[PBEsol] tetragonal K2BrI (P4/mmm): density = 2.994 g/cm³, mean distance to the nearest neighbour = 3.406 Å, lattice constant a = 4.817 Å, lattice constant c = 6.812 Å, mean distance from the K site to its 6 nearest neighbours = 3.406 Å
[LDA] hexagonal MnCo (P-6m2): volume = 9.7 Å³ per atom
[PBE] rhombohedral Mg2SnGeO6 (R3), (11-20) biaxial strain, ε = -1%: lattice constant c = 13.67 Å, density = 5.286 g/cm³, mean distance to the nearest neighbour = 1.966 Å, shortest distance from O to its first shell of neighbours = 1.890 Å, longest distance from O to its first shell of neighbours = 2.180 Å, strain normal to the (11-20) plane = 0.702 %
[PET-OMAD-S (machine-learned potential)] Al4N2AsSb (P-42m): lowest optical phonon at the zone centre (negative if imaginary) = 108.4 cm⁻¹
[PBE] Co3Ni2Si10 (R-3m), -1.6% biaxial strain in the (11-20) plane: lattice constant c = 45.97 Å, density = 5.006 g/cm³, mean distance to the nearest neighbour = 2.276 Å, shortest distance from Co to its first shell of neighbours = 2.239 Å, longest distance from Co to its first shell of neighbours = 2.336 Å, strain normal to the (11-20) plane = 1.241 %
[PBE] orthorhombic AgCdVO4 (Pnma), uniaxial strain ε = -2.4% along [001]: lattice constant a = 10.12 Å, lattice constant b = 7.118 Å, lattice constant c = 5.391 Å, density = 5.736 g/cm³, mean distance to the nearest neighbour = 1.895 Å, shortest distance from O to its first shell of neighbours = 1.707 Å [experiment: AgCdVO4 (Pnma): a = 9.786, b = 6.994, c = 5.439 Å (diffraction, on the paper's own axes)]
[LDA (VWN)] cubic Co2MnGe (Fm-3m): density of states within about 0.2 eV of the Fermi level = 0.344 states/eV per atom, mean Fermi velocity = 4.787 10⁵ m/s, spin polarisation near the Fermi level = 89.10 %, largest spin moment on one atom = 2.957 μB [experiment: ordered moment = 3.61 μB (for Mn, spin moment, neutron scattering)]
[PBEsol] hexagonal cadmium(II) telluride, (11-20)-plane biaxial strain: +2%, cell clamped out of plane: mean distance to the nearest neighbour = 2.844 Å, shortest distance from Te to its first shell of neighbours = 2.844 Å, longest distance from Te to its first shell of neighbours = 2.859 Å
[PBEsol] cubic KBaTiNbO6 (F-43m): lowest optical phonon at the zone centre (negative if imaginary) = -170.2 cm⁻¹
[rev-vdW-DF2] monoclinic Ge4SSe2Te (Pm), uniaxial strain ε = +0.5% along [010]: longest distance from Se to its first shell of neighbours = 2.624 Å, mean transverse strain = -0.198 %
[LDA] trigonal Al2AsSb (P3m1), uniaxial strain ε = +1% along [1-100]: hole mass (harmonic mean over directions) = 0.245 m_e, energy relative to the unstrained cell = 0.693 meV/atom, uniaxial stress, positive in tension = 0.909 GPa
[PBEsol] MgCdS2 (R-3m): volume = 18.6 Å³ per atom